Computed values

Q: What does GGA-PBEsol give for antifluorite magnesium stannide (P = 1.5 GPa)?
A: The unit-cell edge length a is 6.670 Å, the D_calc is 3.745 g/cc, the nearest-neighbor distance averaged over all atoms is 2.888 Å, the shortest Mg–neighbor distance in the first coordination shell is 2.888 Å, the longest Mg–neighbour distance in the first coordination sphere is 2.888 Å and the (V − V_0)/V_0 is -3.150 %.
In experiments on Mg2Sn (Fm-3m) at ambient pressure, a = 6.765 Å (300 K) and the density is 3.59 g/cm³ (300 K, X-ray).

Q: What does SevenNet-0 (machine-learned potential) give for La2Bi (space group I4/mmm)?
A: The V/N is 34.5 A^3/atom.

Task: estimate the PBE0@PBE result for ordered K0.5Li0.5Br (space group P4/mmm).
Answer: calculated E_gap 5.91 eV

Q: What does PET-MAD-S 1.6 (machine-learned potential) give for AlSb (aluminum antimonide) ((110) plane strained biaxially by -3%)?
A: The V/N is 28.4 A^3/atom.
Measurements on unstrained AlSb (F-43m) find a volume of 28.86 Å³/atom (diffraction).

Q: What does r²SCAN give for W (tungsten)?
A: The V/N is 16.0 A^3/atom.
In the lab, it shows a volume of 15.85 Å³/atom (298 K, diffraction).

Task: estimate the WC result for Pb2CdTe3 (space group P-3m1).
Answer: elastic stiffness c44 26.07 GPa, Poisson's ratio (Voigt–Reuss–Hill average) 0.318, longitudinal sound velocity v_l (polycrystalline) 3.054 km/s, polycrystalline shear wave velocity 1.577 km/s and Debye temperature from elastic constants 166.4 K

Task: estimate the GGA-PBEsol result for Rb4BrF3 (space group Pm-3m).
Answer: Hill shear modulus 10.56 GPa, Young's modulus E in the Hill approximation 26.94 GPa, ω_max(Γ) of the simulation cell 186.8 cm-1, Poisson's ratio (Voigt–Reuss–Hill average) 0.276, longitudinal sound velocity v_l (polycrystalline) 3.127 km/s and polycrystalline shear wave velocity 1.740 km/s

Task: estimate the PBE+D4 result for B2AsSb (space group P-4m2) ((001) plane strained biaxially by +3.6%) (remark: without LO-TO splitting).
Answer: highest-frequency Γ mode without LO–TO splitting 636 cm-1

Task: estimate the GGA-PBEsol result for MoCo2Al (space group P4/mmm).
Answer: min. optical phonon freq. at Γ (imag. as negative) 178.9 cm-1, phonon-limited in-plane resistivity ρ_ab at 300 K 11.37 μΩ cm, c-axis resistivity due to electron-phonon scattering at 300 K 7.429 μΩ cm and electronic MFP λ_e (T = 300 K) 15.88 nm

Task: estimate the PBE0@PBE result for CaC2-I (space group I4/mmm) (-1.5% uniaxial strain along [110]).
Answer: calculated E_g^dir 4.406 eV

Q: What does GGA-PBE give for ZrNbCN (space group P3m1) (using the VNbCN cell parameters)?
A: The DOS near E_F (about ±0.2 eV) is 0.206 states/eV per atom and the ⟨v_F⟩ is 5.406 10⁵ m/s.

Q: What does PET-OMat-S (machine-learned potential) give for half-Heusler ScAuSn (space group F-43m)?
A: The direction-averaged lattice contribution to the thermal conductivity at 300 K is 7.953 W/mK and the isotopically pure lattice thermal conductivity κ_pure at 300 K, averaged over x, y and z is 8.010 W/mK.
In the lab, ScAuSn (F-43m) shows a thermal conductivity of 11 W/(m K) (polycrystal, 295 K, less the electrons' part, flash diffusivity with Dulong-Petit heat capacity).